Computed values

Task: estimate the PBE result for cubic SrHfMoO₆ in #216.
Answer: V/N 14.2 A^3/atom

Q: What does PET-OMAD-S (machine-learned potential) give for rhombohedral Ga₄C₃ in #166?
A: The bulk modulus is 140 GPa.

Q: What does SevenNet-0 (machine-learned potential) give for trigonal BiTaC₂ in #156 (remark: doubtful: it includes the strain energy of another functional's geometry)?
A: The formation energy is 0.64 eV/atom.

Q: What does HSE06@PBE give for α-cesium chloride in #221?
A: The calculated minimum direct energy gap is 6.274 eV.
In experiments on it, the band gap is 8.3 eV.

Q: What does MACE-MPA-0+D3(BJ) (machine-learned potential) give for Sb4S3Te3 in C2/m (-1.5% biaxial strain in the (100) plane)?
A: The V/N is 28.2 A^3/atom.

Task: estimate the PBEsol result for NbPb2C2Sn in Imm2 (at 3 GPa).
Answer: DOS near E_F (about ±0.2 eV) 0.680 states/eV per atom

Q: What does PET-OMAD-S (machine-learned potential) give for SnSb in P4/mmm?
A: The minimum optical phonon frequency ω_min at the Γ point (imaginary modes negative) is 29.48 cm⁻¹.

Task: estimate the PBEsol result for fluorite cadmium fluoride in #225.
Answer: V/N 13.1 A^3/atom
In experiments on it, the volume is 13.03 Å³/atom (diffraction).

Task: estimate the HSE06 result for wurtzite indium arsenide in #186 ((0001) plane strained biaxially by -3%, remaining dimensions unchanged).
Answer: calculated band gap 0.72 eV
In the lab, InAs (wurtzite, P63mc) shows a band gap of 0.48 eV (nanostructure, 10 K, polarized photocurrent spectroscopy).

Task: estimate the PET-OMat-S (machine-learned potential) result for trigonal Cs₂PdC₂ in #164 (at 2 GPa).
Answer: V/N 28.2 A^3/atom
Experiment gives Cs2PdC2 (P-3m1) at ambient pressure a volume of 29.02 Å³/atom (diffraction).

Q: What does PBEsol give for L12-ordered Cu₃Ag ((001) biaxial strain, ε = -1%)?
A: The minimum optical phonon frequency ω_min at the Γ point (imaginary modes negative) is 129.7 cm⁻¹.

Q: What does PET-OMat-S (machine-learned potential) give for orthorhombic IrPtGe₂ in #31?
A: The V/N is 16.4 A^3/atom.

Q: What does PBEsol give for orthorhombic W₂CoNi in #47?
A: The formation energy is 0.02 eV/atom.

Q: What does GW (G0W0@LDA) give for W2S3Te in P3m1?
A: The calculated band gap is 1.04 eV.

Q: What does r2SCAN give for In2GaAlO6 in P-6m2 (+2% biaxial strain in the (0001) plane, other dimensions held)?
A: The minimum optical phonon frequency ω_min at the Γ point (imaginary modes negative) is 90.07 cm⁻¹.

Task: estimate the HSE06@PBE result for β-quartz germanium dioxide.
Answer: calculated minimum direct energy gap 5.252 eV
Experimentally, GeO2 (rutile, P42/mnm) has a band gap of 4.68 eV.

Task: estimate the PBEsol result for an ultrathin sheet of Sn₂S₃Se (remark: doubtful).
Answer: electron affinity χ 5.18 eV

Q: What does AM05 give for orthorhombic Ba₂YTaF₁₂ in #21 (+1% uniaxial strain parallel to [010])?
A: The calculated minimum direct energy gap is 4.788 eV.

Q: What does PBE give for monoclinic MgBeS₄ in #14?
A: The a-axis length is 5.808 angstrom, the length of lattice vector b is 5.851 angstrom, the lattice parameter c is 5.859 angstrom, the mass per unit volume is 2.695 g/cm³, the mean nearest-neighbour (NN) spacing is 2.213 angstrom and the conventional unit-cell parameter β is 90.29 deg.

Q: What does PET-OMAD-S (machine-learned potential) give for trigonal Cd₂ZnS₃ in #156 (at the lattice parameters of Cd₂ZnSe₃)?
A: The arithmetic mean of the Voigt and Reuss shear moduli is 21.91 GPa, the E_Hill is 54.03 GPa, the C11 is 64.31 GPa, the C12 is 20.02 GPa, the C13 is 14.32 GPa and the C33 is 78.23 GPa.

Q: What does MACE-MPA-0 (machine-learned potential) give for monoclinic Zn₂Al₅ in #12 ((001) biaxial strain, ε = +3%)?
A: The V/N is 16.6 A^3/atom.

Q: What does LDA give for rhombohedral InBSb₂ in #160?
A: The formation energy is 0.44 eV/atom.

Task: estimate the r2SCAN result for HfTaC2 in P4/mmm.
Answer: V/N 11.7 A^3/atom

Q: What does PBEsol give for rhombohedral SnSiGe₂ in #160 (-1.2% uniaxial strain parallel to [0001])?
A: The mean transverse normal strain is 0.224 %.

Q: What does PBEsol give for rhombohedral Al₈AsP₃Sb₄ in #160 (+3% uniaxial strain parallel to [112̄0])?
A: The mean transverse normal strain is -0.781 %.

Q: What does PBEsol give for trigonal W₃Nb₃Al₂C₄ in #156?
A: The V/N is 12.7 A^3/atom.

Task: estimate the PET-OMat-S+D3(BJ) (machine-learned potential) result for tetragonal lithium metathioborate in #122.
Answer: bulk modulus 75 GPa

Task: estimate the SCAN result for tetragonal SiSeH₂ in #123.
Answer: V/N 13.4 A^3/atom

Task: estimate the PBEsol result for Pt2BeSi in Fm-3m (on the lattice of Pt2BeGa).
Answer: DOS near E_F (about ±0.2 eV) 0.456 states/eV per atom and average Fermi velocity 7.202 10⁵ m/s

Task: estimate the SevenNet-0+D3(BJ) (machine-learned potential) result for rhombohedral Ga₄AlPAs₄ in #160.
Answer: C44 25.73 GPa, ν_VRH 0.319, Vickers hardness predicted by an empirical model 4.320 GPa, longitudinal sound velocity v_l (polycrystalline) 4.759 km/s, transverse acoustic velocity v_T in polycrystalline form 2.456 km/s and Debye temperature from elastic wave velocities 290.9 K

Task: estimate the HSE06@PBE result for an ultrathin sheet of AlIn₄GaSe₆.
Answer: calculated band gap 2.18 eV

Task: estimate the PBEsol result for Sr2MnO4 in I4/mmm (remark: doubtful).
Answer: effective mass of electrons 0.38 m_e